NiPd3O6 (space group Pbam, orthorhombic)
functional: r2SCAN+U
magnetization M: 0.00 Bohr magnetons per atom

TlLa6Te8 (space group Fm-3m, cubic)
functional: r2SCAN+rVV10
ρ_calc: 6.35 g cm⁻³
E_hull (compound itself excluded from the hull): 78 meV per atom
E_coh: 4.86 eV/atom
total density of states (TDOS) at E_F: 0.33 per eV per atom

V2ReMn (space group Fm-3m)
functional: r2SCAN
site magnetic moment (max.): 2.65 μB
volume magnetization μ_0M: 0.04 T
absolute value of the spin polarization at E_F: 26 %

Sn4Se3S (space group R-3m)
functional: r2SCAN+rVV10
E_hull (compound itself excluded from the hull): 69 meV per atom

KAl3SnP4 (space group P3m1, trigonal)
functional: r2SCAN+rVV10
shear elastic modulus: 34 GPa
Young's modulus (Y): 86 GPa

(311) CoNiB surface (space group Fmmm, orthorhombic)
functional: r2SCAN
surface energy σ: 2.52 J/m2

GdFeNi4 (space group Cmmm), (021) surface
functional: r2SCAN
surface energy σ: 2.14 J/m2

SrCaAlVO6 (space group F-43m, cubic)
functional: r2SCAN
volume: 10.6 A^3/atom

rock-salt tin(II) selenide
functional: r2SCAN+rVV10
volume: 26.8 A^3/atom
measured: volume = 27.27 Å³/atom (diffraction)

(21-3) TlCu3In6SiTe13 surface (space group P1, triclinic)
functional: r2SCAN+rVV10
surface energy σ: 0.46 J/m2

Cu2BeGeS4 (space group I-4), temperature: 300
functional: Boltzmann equation in r2SCAN
directionally averaged lattice contribution to the thermal conductivity at 300 K (DFT, r2SCAN): 8.3 W/(m·K)
300 K lattice thermal conductivity (LTC) in the lowest-κ direction from r2SCAN Boltzmann transport calculations: 8.31 W/(m·K)
r2SCAN Boltzmann-transport lattice thermal conductivity anisotropy (highest/lowest direction) at 300 K: 1.00
mean relative phonon linewidth at 300 K (BTE, r2SCAN): 1.74 %
off-diagonal fraction κ_OD/κ_L at 300 K (BTE, r2SCAN): 1.32 %

TiWC2 (space group R-3m, rhombohedral)
functional: PBEsol
E_f: -0.50 eV/atom

Cu2Ta3NbO11 (space group Cc, monoclinic)
functional: r2SCAN
compression modulus: 182 GPa

SrLaNbVO6 (space group P2_1, monoclinic)
functional: r2SCAN
ρ_calc: 6.17 g cm⁻³
E_hull (compound itself excluded from the hull): 23 meV per atom
E_coh: 6.57 eV/atom
total density of states (TDOS) at E_F: 0.23 per eV per atom

SrPbTi2S6 (space group P2_1/m, monoclinic)
functional: r2SCAN
magnetization M: 0.00 Bohr magnetons per atom

Mo5As4Se (space group P-6m2, hexagonal), spin-orbit: if heavy
functional: r2SCAN
phonon-limited resistivity at 300 K along the most conductive direction (r2SCAN, with any spin-orbit correction): 15.74 uOhm cm
resistivity along the most resistive direction divided by that along the least resistive (r²SCAN, any spin-orbit correction included): 1.25
electrical resistivity due to phonon scattering at 77 K in the Ziman approximation, using r2SCAN with any correction for spin-orbit interaction: 2.20 uOhm cm
r2SCAN phonon-limited temperature coefficient of resistivity α at 300 K with any correction for spin-orbit coupling: 0.374 % per K
electron transport relaxation time τ_tr at 300 K (Drude model, r2SCAN, incl. any SOC correction): 13.3 fs
unscreened free-carrier plasma energy (r2SCAN meta-GGA, any SOC correction included): 4.68 eV

lithium metaborate (space group P2_1, monoclinic)
functional: r2SCAN
volume: 9.4 A^3/atom
measured: LiBO2 (P21/c): volume = 9.26 Å³/atom (diffraction)

type-I clathrate elemental tin (space group Pm-3n, cubic)
functional: HSE06
magnetization M: 0.00 Bohr magnetons per atom

Ni3Zn (space group Pm-3m)
functional: r2SCAN
ρ_calc: 9.10 g cm⁻³
E_hull (compound itself excluded from the hull): 22 meV per atom
E_coh: 3.96 eV/atom
total density of states (TDOS) at E_F: 0.62 per eV per atom

Ba7SrCaSi12O15(CN2)6N8 (space group P1, triclinic)
functional: PBE0
volume: 15.3 A^3/atom

(110) Ag2SiAs2 surface (space group I-42d, tetragonal)
functional: r2SCAN
surface energy σ: 0.51 J/m2

Cs2CdGeSe4 (space group C2/c, monoclinic)
functional: r2SCAN+rVV10
compression modulus: 23 GPa

ScTeSe4 (space group C2/m)
functional: the Boltzmann equation for a metal (r2SCAN, scaled by Ziman's formula, with PBEsol's spin-orbit correction)
electrical resistivity due to phonon scattering at 77 K in the Ziman approximation, using r2SCAN with any correction for spin-orbit interaction: 22.15 uOhm cm

HfTi2O (space group Cmmm)
functional: r2SCAN, with independent particles
film extinction coefficient at 193 nm: 2.00
193 nm refractive index (RI) of the film: 1.22
layer thickness d (OD = 3, λ = 193 nm): 55 nm

Zn2AuInTe4 (space group I-42m, tetragonal), temperature: 300
functional: PBEsol
PBEsol phonon thermal conductivity in the c direction at 300 K from the Boltzmann transport equation: 1.56 W/(m·K)

BiTe2 (space group P-3m1, trigonal)
functional: G0W0@r2SCAN
G0W0 quasiparticle lifetime of electrons 2 eV above the Fermi level: 12.0 fs
electron IMFP at 2 eV (G0W0): 11.8 nm
electron IMFP at 5 eV (G0W0): 2.7 nm
hot-hole lifetime at 2 eV (G0W0): 4.0 fs
hole IMFP at 2 eV (G0W0): 4.4 nm

InTh3N5 (space group P4/ncc, tetragonal)
functional: r2SCANh
remark: without LO-TO splitting
highest Γ-point phonon frequency: 722 cm^-1

LaInS2 (space group R-3m, rhombohedral)
functional: DD-RSH-CAM with spin-orbit coupling
computed band gap E_g: 2.08 eV

ZrMnCo4Zn2 (space group R-3m, rhombohedral)
functional: r2SCAN
compression modulus: 131 GPa

(01-15) CaYHf2N4 surface (space group R-3m, rhombohedral)
functional: r2SCAN
surface energy σ: 1.65 J/m2

InTaS2 (space group P-6m2, hexagonal)
functional: r2SCAN
magnetization M: 0.00 Bohr magnetons per atom

molybdenum(IV) oxide (space group Pbcn, orthorhombic)
functional: PBEsol
magnetization M: 0.00 Bohr magnetons per atom